| compound | space group | case | method | remark | result | experiment |
|---|---|---|---|---|---|---|
| monoclinic Ge5SSeTe3 | Cm, #8 | uniaxially strained by +3% along [010] | DFT-LDA | - | atomic volume 24.0 A^3/atom | - |
| double perovskite Cs2AgInBr6 | - | - | GGA-PBE | doubtful: the gap is so narrow that the bands may be crossed or inverted | computed lowest direct bandgap 0.063 eV | optical gap = 2.36 eV (powder, diffuse reflectance) |
| tetragonal FePtNi | I4mm, #107 | - | GGA-PBE | - | mass per unit volume 13.17 g/cm^3; avg. NN distance r_NN 2.495 Å; unit-cell parameter a 3.005 Å; unit-cell edge length c 8.648 Å; mean distance between the platinum site and the 14 closest atoms 2.763 Å | - |
| 3C-AlN | - | - | GGA-PBE | - | computed lowest direct bandgap 4.003 eV | AlN (F-43m): smallest direct gap = 5.93 eV (film, spectroscopic ellipsometry) |
| SrSnO3 | I4/mcm | on the lattice of SrTiO3 | GGA-PBEsol | without LO-TO splitting | top zone-centre optical mode 908 1/cm | - |
| HfZrTiO6 | P3m1 | - | r²SCAN | - | m_e* 2.14 m0 | - |
| tetragonal Li2BiSbO6 | P4/m, #83 | - | MACE-MPA-0 (machine-learned potential) | - | C44 46.83 GPa; VRH Poisson's ratio 0.298; aggregate compressional wave velocity V_P 5.848 km s⁻¹; polycrystalline shear wave velocity 3.138 km s⁻¹; Debye characteristic temperature from elastic data 450.1 K | - |
| trigonal AgAlNF | P3m1, #156 | - | PBE+D3(BJ) | - | unit-cell parameter a 3.510 Å; unit-cell edge length c 5.838 Å; mass per unit volume 4.474 g/cm^3; avg. NN distance r_NN 1.959 Å | - |
| wurtzite BeO | P63mc | +1% biaxial strain in the (0001) plane, other dimensions held | GGA-PBE | - | computed band gap 7.40 eV | unstrained BeO (P63mc): band gap = 10.5 eV (300 K, average over anisotropy) |
| BaGa5 | P6/mmm | - | MACE-MPA-0 (machine-learned potential) | - | C44 0.69 GPa; VRH Poisson's ratio 0.432 | - |
| monoclinic ordered Hf0.25Ti0.75O2 | Cm, #8 | ε_biax = +1% in the (100) plane | GGA-PBEsol | - | m_e* 0.66 m0 | - |
| hexagonal ordered Sn0.5Ge0.5 | P6_3mc, #186 | - | MS2 | doubtful: it includes the strain energy of another functional's geometry | ΔE_f 0.05 eV atom⁻¹ | - |
| B3Al5N8 | Cm | - | GGA-PBEsol | - | ΔE_f -1.19 eV atom⁻¹ | - |
| ZrTiN2 | P4/mmm | -1.5% uniaxial strain along [001] | WC | - | computed band gap 0.00 eV | - |
| orthorhombic Zn3SeTe2 | C222, #21 | - | r²SCAN | - | atomic volume 24.1 A^3/atom | - |
| IrCoSi2 | P21 | -2% uniaxial strain along [100] | GGA-PBEsol | - | energy relative to the unstrained structure 3.428 meV per atom; σ (uniaxial, tension positive) -4.705 GPa | - |
| rock-salt YAs | Fm-3m | - | MACE-MPA-0 (machine-learned potential) | - | aggregate compressional wave velocity V_P 5.121 km s⁻¹; polycrystalline shear wave velocity 3.030 km s⁻¹; Debye characteristic temperature from elastic data 342.0 K | - |
| cubic Cs2LiAlH6 | Fm-3m, #225 | - | GGA-PBEsol | - | compression modulus 28 GPa | - |
| orthorhombic HfNb2TiO8 | Cmm2, #35 | uniaxial [001] strain of +3%, laterally clamped | GGA-PBEsol | - | avg. NN distance r_NN 2.031 Å; shortest Hf nearest-neighbour distance 2.082 Å; longest Hf–neighbour distance in the first coordination sphere 2.110 Å | - |
| Sc2AlN3 | R3 | - | DFT-LDA | - | m_e* 0.60 m0 | - |
| rhombohedral HgAlO2 | R-3m, #166 | at the lattice parameters of AgAlO2 | GGA-PBEsol | - | computed band gap 0.00 eV | - |
| Ti4Al2CN | P-3m1 | - | GGA-PBEsol | doubtful: it includes the strain energy of another functional's geometry | ΔE_f -1.02 eV atom⁻¹ | - |
| monoclinic MgCdCl2Br2 | Cm, #8 | - | PBE+D3(BJ) | - | unit-cell parameter a 12.48 Å; b lattice parameter 3.820 Å; unit-cell edge length c 6.632 Å; mass per unit volume 3.943 g/cm^3; avg. NN distance r_NN 2.596 Å; lattice angle β of the conventional cell 101.9 degrees | - |
| rhombohedral B6N5P | R3, #146 | ε_biax = -1.2% in the (0001) plane | GGA-PBEsol | - | m_h* (harmonic average over directions) 0.774 m0; energy relative to the unstrained structure 5.722 meV per atom; average of the two in-plane principal stresses (tension taken as positive) -11.09 GPa | - |
| orthorhombic ZrGeO4 | Cmmm, #65 | at 3 GPa | GGA-PBEsol | - | longest Zr–neighbour distance in the first coordination sphere 2.101 Å; ΔV/V_0 -1.333 % | - |
| orthorhombic Au3Cu3Sn2 | Amm2, #38 | under +3.38% shear between [001] and [100] | r²SCAN | - | density of states within about 0.2 eV of the Fermi energy 0.245 states/eV per atom | - |
| rhombohedral NaLiClBr | R3m, #160 | at 1.5 GPa | GGA-PBE | - | low-frequency dielectric constant 9.3 | - |
| trigonal Cd2Zn2S3Se | P3m1, #156 | uniaxially strained by +2.4% along [1-100] | Stillinger-Weber (force field) | - | atomic volume 23.1 A^3/atom | - |
| tetragonal WAs2 | I4/mmm, #139 | - | GGA-PBE | - | lowest q = 0 optical phonon frequency ν_opt (minus sign if imaginary) 108.7 1/cm | - |
| Mg3ZnO4 | P-43m | - | GGA-PBE | without LO-TO splitting | top zone-centre optical mode 517 1/cm | - |
| monoclinic ordered Sc0.75Al0.25N | C2/m, #12 | ε_biax = -2.4% in the (001) plane | r²SCAN | without LO-TO splitting | top zone-centre optical mode 713 1/cm | - |
| tetragonal ordered PbTe0.5S0.5 | P4/mmm, #123 | - | PET-OMAD-S (machine-learned potential) | - | ΔE_f -0.38 eV atom⁻¹ | - |